First-principles data

Crystal	Space group	System	expt.	Functional	Remark	Result
Ti2Ir2In intermetallic	P4/mbm	-	-	SCAN	-	density of states N(E) averaged over approximately E_F ± 0.2 eV 0.627 states/eV per atom
Ba2PbO2S2	P2_1/m	-	-	HSE	-	calculated energy band gap 2.3 eV
magnesium lanthanum zirconium oxide (MgLa2ZrO6)	R-3	(0001)-plane biaxial strain: +1%	-	r2SCAN+rVV10	-	effective mass of electrons 2.02 m_e
C2H4N2O2	P2_1/c	-	volume 9.30 Å³/atom (diffraction)	PET-OMAD-S+D3(BJ) (machine-learned potential)	-	cell volume per atom 8 A^3/atom
X2 phase Y2SiO5	-	(001)-plane biaxial strain: -1%	-	GGA-PBEsol	doubtful	hole eff. mass (directional harmonic avg.) 1.984 m_e
CuBrI	Cmc21	at 4 GPa	-	r2SCAN+D3(BJ)	-	cell volume per atom 24 A^3/atom
Ti5Ge3O	P6_3/mcm	-	-	GGA-PBEsol	-	ΔE_f -1.3 eV atom⁻¹
Sc3Pd2Zn3Ga intermetallic	P-6	-	-	MACE-MPA-0 (machine-learned potential)	-	frequency of the lowest Γ-point optical mode (negative values denote imaginary frequencies) 86.87 1/cm
Hf2Mn intermetallic	I4/mmm	in the unit cell of Ta2Mn	-	r²SCAN	-	θ_D^el 296.1 K
vanadium manganese germanide (VMn2Ge)	P4/mmm	-	-	LDA+SOC	-	net magnetic moment μ 0.2 μ_B/atom
FeCoPtNi intermetallic	Pmmm	-	-	LDA	-	local orbital moment on the most magnetic species 0.086 μB
TeO3	P6_322	-	-	r2SCAN50	-	calculated minimum direct energy gap 5.270 eV; median photon energy of the optical transitions 13.85 eV
GeAs2Te4	R-3m	+1% biaxial strain in the (0001) plane	-	LDA (VWN)	-	calculated minimum direct energy gap 0.219 eV
YAgAl intermetallic	Imm2	-	-	PET-OMat-S (machine-learned potential)	-	cell volume per atom 22 A^3/atom
Ta2CoAl3	P63/mmc	-	-	r²SCAN	-	lattice parameter a 5.072 Å; lattice parameter c 7.815 Å; crystal density 9.573 g cm⁻³; average distance from each atom to its closest neighbor 2.578 Å
Cu2Sb-type MnAlGe	-	-2.25% biaxial strain parallel to (001), zero out-of-plane strain	unstrained MnAlGe (Cu2Sb type, P4/nmm): ordered moment 1.7 μB (for Mn, M(I) site)	GGA-PBEsol	-	density of states N(E) averaged over approximately E_F ± 0.2 eV 0.531 states/eV per atom; spin polarization around the Fermi energy -40.00 %; largest local magnetic moment (spin contribution) 1.814 μB; total energy per atom referenced to zero strain 15.17 meV atom⁻¹; average in-plane stress (tensile positive) -7.969 GPa